Simulation summary

W<sub>3</sub>MoNb<sub>12</sub> (#139), +1% biaxial strain in the (001) plane / MACE-MPA-0 (machine-learned potential) / average volume per atom 17.8 A^3/atom
PtRuTa<sub>2</sub> (#65), -0.8% uniaxial strain along [001] / r²SCAN / N(E) within ~0.2 eV of E<sub>F</sub> 0.503 states/eV per atom / energy relative to the unstrained structure 0.664 meV atom⁻¹ / uniaxial tensile stress (negative in compression) -1.595 GPa
Rb<sub>4</sub>SiO<sub>4</sub> (#2), -1% uniaxial strain along [100] / r²SCAN / average volume per atom 20.0 A^3/atom
B20 RuGe, +0.75% uniaxial strain along [001] / r²SCAN / strong optical absorption onset E<sub>onset</sub> at 10 μm⁻¹ 0.787 eV / reflectivity at 589 nm 54.14 % / RI at 589 nm 5.091 / optical extinction coefficient at a wavelength of 589 nm 2.703 / RI at 193 nm 2.598 / optical extinction coefficient at a wavelength of 193 nm 2.648
Cu6Hf2TaAs6 (P-31m), -3% biaxial strain in the (11-20) plane / r²SCAN / average volume per atom 16.2 A^3/atom
TaTiYO<sub>6</sub> (#163) / r²SCAN / incompressibility 169 GPa
PbSnBe<sub>2</sub>PAs<sub>3</sub> (#1) / r²SCAN / average volume per atom 22.2 A^3/atom
In<sub>3</sub>Rh (#63) / MACE-MPA-0 (machine-learned potential) / average volume per atom 21.1 A^3/atom
Pt<sub>2</sub>PdAsTe (#11) / r²SCAN / a-axis lattice constant 6.438 angstrom / b-axis length 3.814 angstrom / c-axis lattice parameter 7.876 angstrom / ρ 12.01 g/cm3 / mean distance to the closest neighbouring atom 2.456 angstrom / β (conventional cell) 90.60 °
Ta2CrS6 (P-31m) / PBEsol+DMFT / maximum PM-phase persistent d-shell moment 2.451 μ_B / largest instantaneous d-shell magnetic moment 2.873 μ_B
MgCd3S4 (R-3m) / r²SCAN / elastic modulus C<sub>33</sub> 138.2 GPa / elastic modulus C<sub>44</sub> 41.02 GPa / VRH Poisson's ratio 0.284 / longitudinal sound speed in the polycrystalline material 5.162 km/s / transverse wave speed c<sub>T</sub> in a polycrystalline solid 2.834 km/s / θ<sub>D</sub> from elastic constants 348.4 K
AuCu<sub>7</sub> (#187) / OFR2 / theoretical energy band gap 0.00 eV
CdSe (#136), +1.5% biaxial strain in the (100) plane / PET-OMat-S (machine-learned potential) / average volume per atom 31.7 A^3/atom; vs measured: unstrained CdSe (P63mc): volume 28.05 Å³/atom (diffraction)
C6H28N6S6Ge2 (P-1) / PBEsol+D3 (remark: doubtful: it includes the strain energy of another functional's geometry) / ΔH<sub>f</sub> -0.36 eV atom⁻¹
AuMo<sub>4</sub>GeC<sub>2</sub> (#187), -0.8% uniaxial strain along [11-20] / HSE / N(E) within ~0.2 eV of E<sub>F</sub> 0.395 states/eV per atom / energy relative to the unstrained structure 0.706 meV atom⁻¹ / uniaxial tensile stress (negative in compression) -2.211 GPa
KPH (P1), -3% uniaxial strain along [100] / vdW-DF2 / conduction-band effective mass 0.46 m_e
CuPt<sub>12</sub>Re<sub>3</sub> (#123) / GGA-PBEsol / average volume per atom 14.7 A^3/atom
AlTi<sub>4</sub>C<sub>2</sub>N<sub>3</sub> (#160) / r²SCAN / ΔH<sub>f</sub> -1.48 eV atom⁻¹
AgRbC<sub>2</sub> (#131) / PET-OMAD-S (machine-learned potential) / shear modulus (VRH average) 11.70 GPa / aggregate Young's modulus Y (VRH) 30.45 GPa / elastic modulus C<sub>11</sub> 156.0 GPa / elastic modulus C<sub>12</sub> 4.73 GPa / elastic modulus C<sub>13</sub> 7.21 GPa / elastic modulus C<sub>33</sub> 11.26 GPa
NbAl<sub>3</sub>O<sub>7</sub> (#62) / r²SCAN (remark: doubtful: the cell is unstable against strain in DFT) / shear modulus (VRH average) 23.07 GPa / aggregate Young's modulus Y (VRH) 61.18 GPa / VRH Poisson's ratio 0.326 / longitudinal sound speed in the polycrystalline material 5.129 km/s / transverse wave speed c<sub>T</sub> in a polycrystalline solid 2.606 km/s / θ<sub>D</sub> from elastic constants 372.7 K
Ga<sub>2</sub>CuAsS<sub>2</sub> (#119) / MVS / orientationally averaged effective hole mass (harmonic average) 0.452 m_e
HgCu<sub>2</sub>O<sub>3</sub> (#12) / GGA-PBEsol / N(E) within ~0.4 eV of E<sub>F</sub> 0.556 states/eV per atom
SnPb<sub>5</sub>S<sub>3</sub>Te<sub>3</sub> (#156), +1.2% uniaxial strain along [0001] / GLLB-SC / conduction-band effective mass 0.17 m_e
Lu<sub>4</sub>CTe<sub>3</sub> (#65) / SevenNet-0 (machine-learned potential) (remark: without LO-TO splitting) / highest optical phonon frequency at Γ 451 cm⁻¹